Computed values

Experimentally, unstrained Y2GeO5 (phase not stated) has a refractive index of 1.848.
Q: What does DFT-PBEsol give for Y$_2$GeO$_5$ (yttrium oxyorthogermanate) (space group Cmc2$_1$, No. 36) (ε$_{biax}$ = -1% in the (001) plane)?
A: The lowest optical phonon at the zone centre (negative if imaginary) is 86.09 cm⁻¹, the mean electronic relative permittivity is 4.138 and the long-wavelength refractive index (mean over directions) is 2.034.

Task: estimate the PET-OMat-S (machine-learned potential) result for Na$_3$SH (space group Pm-3m, No. 221).
Answer: longitudinal speed of sound in a polycrystal 5.474 km/s, transverse speed of sound in a polycrystal 3.377 km/s and elastic Debye temperature 428.0 K

Q: What does DFT (r2SCAN) give for Zr$_4$GeSi (space group I422, No. 97)?
A: The density of states within about 0.2 eV of the Fermi level is 0.444 states/eV per atom, the Drude plasma energy (mean over directions) is 3.612 eV, the Drude plasma energy (in the basal plane) is 2.859 eV, the Drude plasma energy (along c) is 4.774 eV, the resistivity times mean free path, ρλ (mean over directions) is 18.56 10⁻¹⁶ Ω m² and the resistivity times mean free path, ρλ (in the basal plane) is 26.75 10⁻¹⁶ Ω m².

Task: estimate the SCAN+rVV10 result for BaPd$_2$Sn (space group R-3m, No. 166) (in the BaRh$_2$Sn lattice).
Answer: density of states within about 0.2 eV of the Fermi level 0.539 states/eV per atom and mean Fermi velocity 6.515 10⁵ m/s

Task: estimate the DFT-PBEsol result for Ba$_2$SrCl$_6$ (space group P-62m, No. 189).
Answer: formation energy -2.62 eV per atom

Task: estimate the PET-OMat-S (machine-learned potential) result for Mg4SnS4Te (space group R3m) (on the lattice of Cd4SnS4Te) (remark: without LO-TO splitting).
Answer: highest zone-center phonon frequency 305 cm⁻¹

Q: What does PET-OMAD-S+D3(BJ) (machine-learned potential) give for Al$_7$As$_6$Sb (space group R3m, No. 160)?
A: The formation energy is -0.30 eV per atom.

Q: What does PET-OMAD-S (machine-learned potential) give for Ba$_2$ZrPtO$_6$ (space group Fm-3m, No. 225)?
A: The longitudinal speed of sound in a polycrystal is 5.994 km/s, the transverse speed of sound in a polycrystal is 3.335 km/s and the elastic Debye temperature is 463.3 K.

Task: estimate the MACE-MPA-0+D3(BJ) (machine-learned potential) result for K$_2$Ca$_2$SbAs (space group P4mm, No. 99).
Answer: formation energy -0.85 eV per atom

Q: What does HISS+SOC give for Ga$_5$AlPAs$_5$ (space group P3m1, No. 156)?
A: The computed smallest direct gap is 1.689 eV.

Q: What does hybrid DFT (HSE06) give for Ru$_2$NiAl$_3$ (space group P-3m1, No. 164) (under 2.5 GPa pressure) (remark: without LO-TO splitting)?
A: The highest zone-center phonon frequency is 369 cm⁻¹.

Q: What does AM05 give for L10 InMg (remark: without LO-TO splitting)?
A: The highest zone-center phonon frequency is 210 cm⁻¹.

Task: estimate the hybrid DFT (HSE06) result for Ti$_4$W (space group I4/m, No. 87) (remark: without LO-TO splitting).
Answer: highest zone-center phonon frequency 286 cm⁻¹

In experiments on unstrained TiCr2 (P63/mmc), the volume is 14.05 Å³/atom (diffraction).
Q: What does DFT (LDA) give for C15 TiCr$_2$ (ε$_{biax}$ = +3% in the (001) plane)?
A: The volume is 12.9 Å³ per atom.

Q: What does DFT-PBEsol give for Ni3Au2Bi (space group P-6m2)?
A: The lowest optical phonon at the zone centre (negative if imaginary) is 28.01 cm⁻¹.

Task: estimate the MACE-MPA-0 (machine-learned potential) result for ScGa$_2$AlN$_4$ (space group Amm2, No. 38).
Answer: formation energy -0.96 eV per atom